Calculated properties

Crystal & Space group & System & Theory & Result & experiment \\
\hline
zinc-blende GaAs & F-43m & at 1.5 GPa & PBEsol on HSE06 bands + spin-orbit coupling & one-third of the trace of the electron mobility tensor at room temperature 8285 cm²/(V s); p-type carrier mobility at room temperature (orientational average) 430.6 cm²/(V s) & GaAs (F-43m) at ambient pressure: hole mobility 400 cm²/(V s) (bulk); GaAs (ZnS type, F-43m) at ambient pressure: electron mobility 8500 cm²/(V s) \\
marcasite-type OsAs2 & - & - & DFT (PBEsol) & hole eff. mass (directional harmonic avg.) 1.146 m₀; Voigt–Reuss–Hill shear modulus 127.8 GPa; modulus of elasticity (Hill average) 311.9 GPa; Poisson's ratio (Voigt–Reuss–Hill average) 0.221; polycrystalline longitudinal sound velocity 5.652 km s⁻¹ & - \\
ScInN2 & R3m, no. 160 & -1.6% biaxial strain in the (0001) plane & DFT (PBEsol) & elastic stiffness c33 252.7 GPa; elastic stiffness c44 29.69 GPa; energy relative to the unstrained structure 6.678 meV/atom; average in-plane stress (tensile positive) -4.524 GPa; Poisson's ratio (Voigt–Reuss–Hill average) 0.370; polycrystalline longitudinal sound velocity 6.294 km s⁻¹ & - \\
rock-salt lead(II) selenide & Fm-3m, no. 225 & - & DFT (PBEsol) & Voigt–Reuss–Hill shear modulus 29.45 GPa; modulus of elasticity (Hill average) 74.70 GPa; elastic stiffness c11 135.3 GPa; elastic stiffness c12 12.93 GPa; elastic stiffness c44 17.18 GPa; maximum zone-centre vibrational frequency of the computational cell 92.12 cm^-1 & shear modulus 25.9 GPa (clausthalite), Young's modulus 64.3 GPa (polycrystal, resonant ultrasound spectroscopy), C11 124 GPa (300 K), C12 19 GPa (cubic), C44 15.91 GPa (298 K) \\
fcc elemental silver & - & - & PET-OMAD-S (machine-learned potential) & polycrystalline longitudinal sound velocity 3.930 km s⁻¹; S-wave velocity of the polycrystalline material 1.940 km s⁻¹; θ_D from the mean sound velocity 254.2 K & longitudinal speed of sound 3.7 km/s (isotropic material), transverse speed of sound 1.59 km/s (293 K, isotropic solid), Debye temperature 225 K (fcc, bulk value) \\
zinc-blende cadmium sulphide & F-43m, no. 216 & -1.2% biaxial strain in the (001) plane & DFT (PBE) & hole eff. mass (directional harmonic avg.) 0.287 m₀; energy relative to the unstrained structure 1.212 meV/atom; average in-plane stress (tensile positive) -0.583 GPa & unstrained CdS (wurtzite, zincblende): hole mass 0.8 m_e (300 K) \\
CsRb2I3 & P-3m1 & - & HSE06@PBE & calculated band gap 4.59 eV & - \\
rock-salt ScSb & Fm-3m & at 6 GPa & r2SCAN meta-GGA & volume 23.6 Å³ per atom & ScSb (Fm-3m) at ambient pressure: volume 25.14 Å³/atom (diffraction) \\